Calculated properties

Task: estimate the WC result for ε-TaN (space group P-62m, hexagonal) (+3% biaxial strain in the (0001) plane) (remark: doubtful).
Answer: electronic density of states near the Fermi level (within about 0.2 eV) 0.103 states/eV per atom

Task: estimate the GGA-PBEsol result for TiCuAl (space group I4mm) (on the lattice of NiCuAl).
Answer: electronic density of states near the Fermi level (within about 0.2 eV) 0.663 states/eV per atom, average Fermi velocity 3.001 10⁵ m/s, Hill-averaged shear modulus GH 49.02 GPa, polycrystalline Young's modulus (Hill) 138.4 GPa, C11 257.7 GPa and C12 252.4 GPa

Q: What does GGA-PBEsol give for Heusler MnFe2Al (space group Fm-3m) (+2.4% uniaxial strain along [110]) (remark: not the ground state; doubtful)?
A: The electronic density of states near the Fermi level (within about 0.2 eV) is 0.480 states/eV per atom and the spin polarization P close to the Fermi level is 82.56 %.

Task: estimate the GGA-PBEsol result for CoAu2Ag (space group C2/m, monoclinic) (+1.6% uniaxial strain along [100]).
Answer: electronic density of states near the Fermi level (within about 0.2 eV) 1.028 states/eV per atom, average Fermi velocity 2.759 10⁵ m/s, spin polarization P close to the Fermi level -70.44 %, largest local spin magnetic moment μ_spin 1.746 Bohr magnetons, elastic strain energy 1.311 meV/atom and uniaxial stress (+ tensile, − compressive) 1.624 GPa

Q: What does rev-vdW-DF2 give for Cd3Zn3Ga2 (space group Amm2) (remark: doubtful)?
A: The electronic density of states near the Fermi level (within about 0.2 eV) is 0.274 states/eV per atom.

Q: What does GGA-PBE give for RbGaCuN2 (space group P-4m2, tetragonal)?
A: The electronic density of states near the Fermi level (within about 0.2 eV) is 0.786 states/eV per atom.

Q: What does GGA-PBE give for PbHg3SeTe3 (space group P4/mmm, tetragonal) (at 1.5 GPa) (remark: doubtful)?
A: The electronic density of states near the Fermi level (within about 0.2 eV) is 0.412 states/eV per atom.

Task: estimate the GGA-PBEsol result for MnFe2 (space group Cmme, orthorhombic) (+1.6% biaxial strain in the (100) plane).
Answer: electronic density of states near the Fermi level (within about 0.2 eV) 1.259 states/eV per atom, spin polarization P close to the Fermi level 47.65 %, largest local spin magnetic moment μ_spin 2.188 Bohr magnetons, elastic strain energy 4.429 meV/atom and mean in-plane normal stress in the tension-positive convention 4.367 GPa

Task: estimate the r²SCAN result for EuIn2Si2 (space group P4mm, tetragonal) (remark: doubtful).
Answer: electronic density of states near the Fermi level (within about 0.2 eV) 0.411 states/eV per atom and spin polarization P close to the Fermi level 59.97 %

Q: What does GGA-PBE give for MoC2 (space group P6222, hexagonal)?
A: The electronic density of states near the Fermi level (within about 0.2 eV) is 0.354 states/eV per atom.

Q: What does revPBE give for TiWGe2Si2 (space group C2, monoclinic)?
A: The electronic density of states near the Fermi level (within about 0.2 eV) is 0.404 states/eV per atom.

Q: What does GGA-PBE give for SrMn2As2 (space group P-3m1) (remark: not the ground state)?
A: The electronic density of states near the Fermi level (within about 0.2 eV) is 1.085 states/eV per atom, the spin polarization P close to the Fermi level is -46.41 % and the largest local spin magnetic moment μ_spin is 3.332 Bohr magnetons.
Measurements on SrMn2As2 (trigonal CaAl2Si2-type, P-3m1) find an ordered moment of 3.6 μB (for Mn, neutron diffraction).

Task: estimate the DFT-LDA result for ordered Ta0.5Nb0.5As0.5P0.5 (space group Imm2, orthorhombic) (-3% biaxial strain in the (001) plane).
Answer: electronic density of states near the Fermi level (within about 0.2 eV) 0.148 states/eV per atom, elastic strain energy 35.34 meV/atom and mean in-plane normal stress in the tension-positive convention -11.78 GPa

Q: What does GGA-PBEsol give for PtNi3SiGe3 (space group Pm, monoclinic)?
A: The electronic density of states near the Fermi level (within about 0.2 eV) is 0.317 states/eV per atom.

Task: estimate the GGA-PBEsol result for β-V2N (space group P-31m) (+1% uniaxial strain along [11-20], other dimensions held).
Answer: electronic density of states near the Fermi level (within about 0.2 eV) 0.560 states/eV per atom, elastic strain energy 1.412 meV/atom and uniaxial stress (+ tensile, − compressive) 4.654 GPa

Q: What does GGA-PBE give for PdSi (space group P213, cubic) (on the lattice of CoSi)?
A: The electronic density of states near the Fermi level (within about 0.2 eV) is 0.301 states/eV per atom.